2H-ZnS; PET-OMat-S (machine-learned potential) (remark: without LO-TO splitting); top optical phonon: 323 cm⁻¹ [measured: ZnS (F-43m): highest zone-centre phonon = 278 cm⁻¹ (at 16 K, by Raman scattering)]
tetragonal TaNb2 (I4/mmm); r2SCAN (remark: without LO-TO splitting); top optical phonon: 193 cm⁻¹
Pd2Si (Fm-3m); LDA (remark: without LO-TO splitting); top optical phonon: 334 cm⁻¹
NbRuSb half-Heusler; PET-OMAD-S (machine-learned potential) (remark: without LO-TO splitting); top optical phonon: 219 cm⁻¹
rhombohedral ordered Ga0.75Al0.25P (R3m); PBEsol (remark: without LO-TO splitting); top optical phonon: 446 cm⁻¹
tetragonal Hf2ZrNbN4 (I-4m2); SevenNet-l3i5 (machine-learned potential) (remark: without LO-TO splitting); top optical phonon: 499 cm⁻¹
tetragonal TaP (I41md), 2 GPa; PBEsol (remark: without LO-TO splitting); top optical phonon: 414 cm⁻¹ [measured: TaP (I41md) at ambient pressure: highest zone-centre phonon = 411 cm⁻¹ (single crystal, Raman at room temperature)]
trigonal InAuPdSb (P3m1); PBEsol (remark: without LO-TO splitting); top optical phonon: 185 cm⁻¹
B2 CoAl; MACE-MPA-0 (machine-learned potential) (remark: without LO-TO splitting); top optical phonon: 289 cm⁻¹
orthorhombic NbTi3N4 (Cmmm); PBEsol (remark: without LO-TO splitting); top optical phonon: 613 cm⁻¹
trigonal TaNbC (P3m1); PBEsol (remark: without LO-TO splitting); top optical phonon: 650 cm⁻¹
InYNAs (P3m1); PBEsol (remark: without LO-TO splitting); top optical phonon: 468 cm⁻¹
rhombohedral KO3Br (R3m), (0001) plane strained biaxially by +1.2%; PBEsol (remark: without LO-TO splitting); top optical phonon: 769 cm⁻¹
L21 HfPd2In; LDA (remark: without LO-TO splitting); top optical phonon: 160 cm⁻¹
K3Sb (P63/mmc); PET-OMAD-S (machine-learned potential) (remark: without LO-TO splitting); top optical phonon: 130 cm⁻¹
WMo3 (P4/mmm); PBEsol (remark: without LO-TO splitting); top optical phonon: 252 cm⁻¹
gahnite (ZnAl2O4), 6 GPa; PBEsol (remark: without LO-TO splitting); top optical phonon: 785 cm⁻¹ [measured: ZnAl2O4 (Fd-3m) at ambient pressure: highest zone-centre phonon = 758 cm⁻¹ (single crystal, Raman)]
HgZn2SSe2 (I-4m2); PBE (remark: without LO-TO splitting); top optical phonon: 266 cm⁻¹
matlockite-type BaFI (P4/nmm); PBEsol (remark: without LO-TO splitting); top optical phonon: 245 cm⁻¹
cubic Li3Bi; PET-OMAD-S (machine-learned potential) (remark: without LO-TO splitting); top optical phonon: 321 cm⁻¹
zinc blende GaSb; PBEsol (remark: without LO-TO splitting); top optical phonon: 220 cm⁻¹ [measured: highest zone-centre phonon = 225.6 cm⁻¹ (zinc blende, Raman scattering)]
tetragonal B2AsSb (P-4m2), +3.6% (001) biaxial strain, out-of-plane dimension fixed; PET-MAD-S 1.6 (machine-learned potential) (remark: without LO-TO splitting); top optical phonon: 636 cm⁻¹
rhombohedral HfSiC2 (R3m); PBEsol (remark: without LO-TO splitting); top optical phonon: 782 cm⁻¹
tetragonal GaAl2As2Sb (I-4m2); PET-OMAD-S+D3(BJ) (machine-learned potential) (remark: without LO-TO splitting); top optical phonon: 367 cm⁻¹
NbFeSb (F-43m), at 6 GPa; PBEsol (remark: without LO-TO splitting); top optical phonon: 287 cm⁻¹
zinc blende AlAs (F-43m), uniaxial strain ε = +0.8% along [001]; PBEsol (remark: without LO-TO splitting); top optical phonon: 353 cm⁻¹ [measured: unstrained AlAs (zinc blende, F-43m): highest zone-centre phonon = 363 cm⁻¹ (Raman)]
rhombohedral ordered Sc0.5In0.5N (R3m); PBEsol (remark: without LO-TO splitting); top optical phonon: 587 cm⁻¹
cubic WNb (Pm-3m); LDA (remark: without LO-TO splitting); top optical phonon: 239 cm⁻¹
rhombohedral CdCl2 (R-3m); PBE+D3(BJ) (remark: without LO-TO splitting); top optical phonon: 222 cm⁻¹
cubic HfPdSi (F-43m); PET-OMAD-S (machine-learned potential) (remark: without LO-TO splitting); top optical phonon: 274 cm⁻¹
trigonal TaVMoP3 (P3m1); PBEsol (remark: without LO-TO splitting); top optical phonon: 433 cm⁻¹
breithauptite (NiSb) (P63/mmc), 5 GPa; PET-OMat-S (machine-learned potential) (remark: without LO-TO splitting); top optical phonon: 280 cm⁻¹